Calculated properties

When behoite (beryllium dihydroxide) is calculated with HSE06+D3, the maximum phonon frequency ω_max at Γ (HSE06, no NAC) is 3601 cm⁻¹, the fraction of the total IR intensity in the strongest line (HSE06) is 20 %, the IR intensity of the strongest mode (HSE06) is 826 km/mol per formula unit, the summed intensity of all IR-active modes per unit volume with the HSE06 hybrid functional is 118.17 km/mol per Å³ and the strongest IR-active phonon frequency from the HSE06 hybrid functional is 3542 cm⁻¹.
We ran HSE06 hybrid DFT on NiTeO4 [No. 14] and found that its maximum phonon frequency ω_max at Γ (HSE06, no NAC) is 797 cm⁻¹, its IR intensity of the strongest mode (HSE06) is 616 km/mol per formula unit, its summed intensity of all IR-active modes per unit volume with the HSE06 hybrid functional is 62.85 km/mol per Å³ and its fraction of the total IR intensity in the strongest line (HSE06) is 15 %.
We ran HSE06 hybrid DFT on Ca3MoO6 [No. 148] and found that its maximum phonon frequency ω_max at Γ (HSE06, no NAC) is 801 cm⁻¹, its IR intensity of the strongest mode (HSE06) is 2769 km/mol per formula unit, its summed intensity of all IR-active modes per unit volume with the HSE06 hybrid functional is 80.37 km/mol per Å³, its fraction of the total IR intensity in the strongest line (HSE06) is 25 % and its strongest IR-active phonon frequency from the HSE06 hybrid functional is 377 cm⁻¹.
We ran HSE06 hybrid DFT on AgCuZnGeTe4 [No. 82] and found that its maximum phonon frequency ω_max at Γ (HSE06, no NAC) is 231 cm⁻¹, its IR intensity of the strongest mode (HSE06) is 233 km/mol per formula unit, its summed intensity of all IR-active modes per unit volume with the HSE06 hybrid functional is 3.56 km/mol per Å³ and its fraction of the total IR intensity in the strongest line (HSE06) is 28 %.
We ran HSE06 hybrid DFT on ScVO3 [Pnma] and found that its maximum phonon frequency ω_max at Γ (HSE06, no NAC) is 724 cm⁻¹, its IR intensity of the strongest mode (HSE06) is 863 km/mol per formula unit, its summed intensity of all IR-active modes per unit volume with the HSE06 hybrid functional is 103.41 km/mol per Å³ and its fraction of the total IR intensity in the strongest line (HSE06) is 16 %.
When CuGaAl4Se8 [No. 111] is calculated with HSE06 hybrid DFT, the maximum phonon frequency ω_max at Γ (HSE06, no NAC) is 429 cm⁻¹, the IR intensity of the strongest mode (HSE06) is 1489 km/mol per formula unit, the summed intensity of all IR-active modes per unit volume with the HSE06 hybrid functional is 12.22 km/mol per Å³ and the fraction of the total IR intensity in the strongest line (HSE06) is 36 %.
We ran HSE06 hybrid DFT on magnesium germanium diarsenide [No. 122] and found that its maximum phonon frequency ω_max at Γ (HSE06, no NAC) is 295 cm⁻¹, its IR intensity of the strongest mode (HSE06) is 666 km/mol per formula unit, its summed intensity of all IR-active modes per unit volume with the HSE06 hybrid functional is 9.60 km/mol per Å³, its fraction of the total IR intensity in the strongest line (HSE06) is 70 % and its strongest IR-active phonon frequency from the HSE06 hybrid functional is 295 cm⁻¹.
We ran HSE06 hybrid DFT on Sr4BiI5 [No. 12] and found that its maximum phonon frequency ω_max at Γ (HSE06, no NAC) is 137 cm⁻¹, its IR intensity of the strongest mode (HSE06) is 245 km/mol per formula unit, its summed intensity of all IR-active modes per unit volume with the HSE06 hybrid functional is 2.07 km/mol per Å³, its fraction of the total IR intensity in the strongest line (HSE06) is 26 % and its strongest IR-active phonon frequency from the HSE06 hybrid functional is 105 cm⁻¹.
Experimentally, GaP (F-43m) has a highest zone-centre phonon of 367.3 cm⁻¹ (zinc blende, 300 K, Raman scattering). When zinc-blende gallium monophosphide is calculated with HSE06 hybrid DFT, the maximum phonon frequency ω_max at Γ (HSE06, no NAC) is 362 cm⁻¹, the HSE06 Raman efficiency of the most intense line between 150 and 450 cm⁻¹ is 580.2 10⁻⁹ per cm and steradian, the HSE06 Raman efficiency summed over all non-longitudinal modes between 150 and 450 cm⁻¹ is 580.2 10⁻⁹ per cm and steradian, the area of the most intense Raman band in the 150–450 cm⁻¹ range as a percentage of the full-spectrum area (HSE06) is 100 % and the HSE06 phonon frequency ω of the strongest Raman-active mode with 150 < ω < 450 cm⁻¹ is 362 cm⁻¹.
When AgMg2InS4 [No. 31] is calculated with HSE06 hybrid DFT, the maximum phonon frequency ω_max at Γ (HSE06, no NAC) is 359 cm⁻¹, the IR intensity of the strongest mode (HSE06) is 509 km/mol per formula unit, the summed intensity of all IR-active modes per unit volume with the HSE06 hybrid functional is 13.56 km/mol per Å³, the fraction of the total IR intensity in the strongest line (HSE06) is 20 % and the strongest IR-active phonon frequency from the HSE06 hybrid functional is 331 cm⁻¹.
We ran HSE06 hybrid DFT on rock-salt calcium polonide and found that its maximum phonon frequency ω_max at Γ (HSE06, no NAC) is 142 cm⁻¹, its IR intensity of the strongest mode (HSE06) is 492 km/mol per formula unit, its summed intensity of all IR-active modes per unit volume with the HSE06 hybrid functional is 7.04 km/mol per Å³, its fraction of the total IR intensity in the strongest line (HSE06) is 100 % and its strongest IR-active phonon frequency from the HSE06 hybrid functional is 142 cm⁻¹.
When sodium lutetium sulfide [No. 166] is calculated with HSE06 hybrid DFT, the maximum phonon frequency ω_max at Γ (HSE06, no NAC) is 287 cm⁻¹, the Raman scattering efficiency of the strongest peak above 50 cm⁻¹ (HSE06) is 132.1 10⁻⁹ per cm and steradian, the HSE06-calculated total Raman efficiency S_tot for shifts above 50 cm⁻¹ without LO lines is 197.5 10⁻⁹ per cm and steradian, the integrated intensity of the strongest Raman mode normalized to the total spectral area, calculated with HSE06 is 67 % and the dominant Raman peak frequency from the HSE06 hybrid functional is 219 cm⁻¹.
When tetragonal spinel Cu2GeO4 is calculated with HSE06 hybrid DFT, the maximum phonon frequency ω_max at Γ (HSE06, no NAC) is 815 cm⁻¹, the IR intensity of the strongest mode (HSE06) is 1686 km/mol per formula unit, the summed intensity of all IR-active modes per unit volume with the HSE06 hybrid functional is 52.55 km/mol per Å³, the fraction of the total IR intensity in the strongest line (HSE06) is 42 % and the strongest IR-active phonon frequency from the HSE06 hybrid functional is 698 cm⁻¹.
In experiments on GaS (3-layer polytype, R3m), the highest zone-centre phonon is 358.7 cm⁻¹ (nanostructure, Raman). When GaS [R3m] is calculated with HSE06+D3, the maximum phonon frequency ω_max at Γ (HSE06, no NAC) is 376 cm⁻¹, the Raman scattering efficiency of the strongest peak above 50 cm⁻¹ (HSE06) is 1999.4 10⁻⁹ per cm and steradian, the integrated intensity of the strongest Raman mode normalized to the total spectral area, calculated with HSE06 is 58 %, the HSE06-calculated total Raman efficiency S_tot for shifts above 50 cm⁻¹ without LO lines is 3454.3 10⁻⁹ per cm and steradian and the dominant Raman peak frequency from the HSE06 hybrid functional is 198 cm⁻¹.
We ran HSE06 hybrid DFT on YMg2Cr3S8 [No. 166] and found that its maximum phonon frequency ω_max at Γ (HSE06, no NAC) is 376 cm⁻¹, its IR intensity of the strongest mode (HSE06) is 1328 km/mol per formula unit, its summed intensity of all IR-active modes per unit volume with the HSE06 hybrid functional is 19.47 km/mol per Å³ and its fraction of the total IR intensity in the strongest line (HSE06) is 24 %.
When AgZn2InTe4 [No. 121] is calculated with HSE06 hybrid DFT, the maximum phonon frequency ω_max at Γ (HSE06, no NAC) is 177 cm⁻¹, the IR intensity of the strongest mode (HSE06) is 395 km/mol per formula unit, the summed intensity of all IR-active modes per unit volume with the HSE06 hybrid functional is 4.12 km/mol per Å³, the fraction of the total IR intensity in the strongest line (HSE06) is 38 % and the strongest IR-active phonon frequency from the HSE06 hybrid functional is 164 cm⁻¹.